formula	space group	case	theory	result	observed
cubic CoGaMn$_{2}$	F$\bar{4}$3m	-	HSE06	electronic density of states near the Fermi level (within about 0.2 eV) 0.535 states/eV per atom; spin polarization ratio near the Fermi energy -55.90 %; maximum spin magnetic moment on a single atom 4.237 Bohr magnetons	-
AuGa	I41/amd	-	HISS	electronic density of states near the Fermi level (within about 0.2 eV) 0.353 states/eV per atom; Fermi velocity averaged over the Fermi surface 9.776 10⁵ m/s	-
cubic TiW	Fd$\bar{3}$m	-	r2SCAN	electronic density of states near the Fermi level (within about 0.2 eV) 1.390 states/eV per atom; directionally averaged bare plasma frequency 6.879 eV; (ρλ)_avg over directions 5.091 10⁻¹⁶ Ω m²	-
W2PtPd3	Pmm2	-	HISS	electronic density of states near the Fermi level (within about 0.2 eV) 0.370 states/eV per atom	-
tetragonal Ga$_{2}$MoVZr$_{2}$	P$\bar{4}$m2	-	r2SCAN	electronic density of states near the Fermi level (within about 0.2 eV) 0.632 states/eV per atom	-
orthorhombic InNi$_{2}$Y$_{2}$	Immm	-	r2SCAN+rVV10	electronic density of states near the Fermi level (within about 0.2 eV) 0.671 states/eV per atom	-
rhombohedral Al$_{3}$Ta$_{2}$W	R$\bar{3}$m	-	LDA	electronic density of states near the Fermi level (within about 0.2 eV) 0.640 states/eV per atom	-
trigonal GeSiSn	P$\bar{3}$m1	+4.5% (0001) biaxial strain	r2SCAN	electronic density of states near the Fermi level (within about 0.2 eV) 0.056 states/eV per atom; strain energy per atom 43.04 meV/atom; average in-plane stress (tensile positive) 5.591 GPa	-
LaInSi2	P-3m1	-4.5% biaxial strain in the (11-20) plane, other dimensions held	r2SCAN	electronic density of states near the Fermi level (within about 0.2 eV) 0.272 states/eV per atom; strain energy per atom 53.99 meV/atom; average in-plane stress (tensile positive) -8.965 GPa	-
tetragonal Rh$_{3}$TaTi$_{4}$	P4/mmm	-	BLYP	electronic density of states near the Fermi level (within about 0.2 eV) 1.062 states/eV per atom	-
tetragonal S$_{2}$V$_{3}$	I4/mmm	-	HSE06+D3(BJ)	electronic density of states near the Fermi level (within about 0.2 eV) 0.367 states/eV per atom	-
tetragonal Nb$_{3}$W$_{5}$	P4/mmm	-	PBEsol	electronic density of states near the Fermi level (within about 0.2 eV) 0.485 states/eV per atom	-
trigonal Cu$_{3}$In$_{2}$	P$\bar{3}$m1	using the Ag$_{3}$In$_{2}$ cell parameters	HSE06	electronic density of states near the Fermi level (within about 0.2 eV) 0.258 states/eV per atom	-
tetragonal Ag$_{5}$CaSi	P4/mmm	-	LDA (VWN)	electronic density of states near the Fermi level (within about 0.2 eV) 0.340 states/eV per atom	-
Y3C2	P-3m1	-	LDA	electronic density of states near the Fermi level (within about 0.2 eV) 0.437 states/eV per atom	-
monoclinic ordered Zr$_{0.5}$Ti$_{0.5}$Se$_{2}$	P2/m	under uniaxial strain of -3% in the [010] direction, other dimensions fixed	rVV10	electronic density of states near the Fermi level (within about 0.2 eV) 0.225 states/eV per atom; strain energy per atom 7.454 meV/atom; uniaxial stress (+ tensile, − compressive) -3.348 GPa	-
tetragonal Al$_{3}$Cu$_{2}$Ta	P4mm	-	rSCAN	electronic density of states near the Fermi level (within about 0.2 eV) 0.431 states/eV per atom	-
cubic CdRhRuSn	F$\bar{4}$3m	-	HISS	electronic density of states near the Fermi level (within about 0.2 eV) 0.229 states/eV per atom; Fermi velocity averaged over the Fermi surface 9.973 10⁵ m/s; Voigt–Reuss–Hill shear modulus 96.55 GPa; isotropic Young's modulus in the Voigt–Reuss–Hill (VRH) scheme 248.9 GPa; elastic constant C$_{11}$ 306.2 GPa; elastic constant C$_{12}$ 141.8 GPa	-
orthorhombic Si$_{4}$TiW	F222	-	LDA	electronic density of states near the Fermi level (within about 0.2 eV) 0.330 states/eV per atom	-
cubic AgMgSc$_{2}$	Fm$\bar{3}$m	-	PBEsol+SOC	electronic density of states near the Fermi level (within about 0.2 eV) 1.112 states/eV per atom; Fermi velocity averaged over the Fermi surface 2.578 10⁵ m/s	-
Ni2CuZn5	I4/mmm	-	r2SCAN	electronic density of states near the Fermi level (within about 0.2 eV) 0.384 states/eV per atom	-
rhombohedral AlCTa$_{2}$	R3m	-	HSE06	electronic density of states near the Fermi level (within about 0.2 eV) 0.286 states/eV per atom; Fermi velocity averaged over the Fermi surface 6.590 10⁵ m/s	-
tetragonal AgEuFS	P4/nmm	-	PBEsol	electronic density of states near the Fermi level (within about 0.2 eV) 2.646 states/eV per atom; spin polarization ratio near the Fermi energy 98.02 %; maximum spin magnetic moment on a single atom 6.676 Bohr magnetons	-
rhombohedral As$_{3}$GaIn$_{3}$N	R3m	-	MS1	electronic density of states near the Fermi level (within about 0.2 eV) 0.118 states/eV per atom	-
AuRh	P-6m2	on the lattice of IrRh	r2SCAN	electronic density of states near the Fermi level (within about 0.2 eV) 1.164 states/eV per atom; spin polarization ratio near the Fermi energy -44.67 %; maximum spin magnetic moment on a single atom 0.665 Bohr magnetons; directionally averaged bare plasma frequency 6.840 eV; in-plane Drude plasma frequency 6.905 eV; intraband plasma energy for polarisation parallel to the c axis 6.710 eV	-
hexagonal SSbSc$_{2}$	P$\bar{6}$m2	-	LDA	electronic density of states near the Fermi level (within about 0.2 eV) 0.511 states/eV per atom; Fermi velocity averaged over the Fermi surface 3.991 10⁵ m/s; Voigt–Reuss–Hill shear modulus 52.33 GPa; isotropic Young's modulus in the Voigt–Reuss–Hill (VRH) scheme 131.4 GPa; elastic constant C$_{11}$ 129.6 GPa; elastic constant C$_{12}$ 47.63 GPa	-
cubic CuHfNi$_{4}$	F$\bar{4}$3m	using the TaNi$_{4}$Cu cell parameters	WC	electronic density of states near the Fermi level (within about 0.2 eV) 0.609 states/eV per atom	-
tetragonal nickel disilicide	I4/mcm	using the NiAl$_{2}$ cell parameters	r2SCAN	electronic density of states near the Fermi level (within about 0.2 eV) 0.379 states/eV per atom; directionally averaged bare plasma frequency 5.389 eV; in-plane Drude plasma frequency 5.768 eV; (ρλ)_avg over directions 11.80 10⁻¹⁶ Ω m²; ab-plane ρ × λ 10.39 10⁻¹⁶ Ω m²	unstrained NiSi2 (Fm-3m): plasma energy 4.6 eV (Drude fit to optical constants)
trigonal Ir$_{2}$MgSn$_{2}$	P$\bar{3}$m1	+0.75% (11$\bar{2}$0) biaxial strain	r2SCAN+rVV10	electronic density of states near the Fermi level (within about 0.2 eV) 0.375 states/eV per atom	-
Zr3S3Se2Te	P3m1	-2.4% biaxial strain in the (0001) plane, other dimensions held	r2SCAN+D3(BJ)	electronic density of states near the Fermi level (within about 0.2 eV) 0.180 states/eV per atom; strain energy per atom 11.90 meV/atom; average in-plane stress (tensile positive) -3.393 GPa	-
tetragonal InSi$_{2}$Ti$_{3}$	P4/mmm	using the Ti$_{3}$InAl$_{2}$ cell parameters	LDA	electronic density of states near the Fermi level (within about 0.2 eV) 0.681 states/eV per atom	-
cubic NbNi$_{5}$	F$\bar{4}$3m	-	HSE06	electronic density of states near the Fermi level (within about 0.2 eV) 0.439 states/eV per atom; Voigt–Reuss–Hill shear modulus 110.3 GPa; isotropic Young's modulus in the Voigt–Reuss–Hill (VRH) scheme 285.4 GPa; elastic constant C$_{11}$ 361.6 GPa; elastic constant C$_{12}$ 164.9 GPa; elastic constant C$_{44}$ 119.1 GPa	-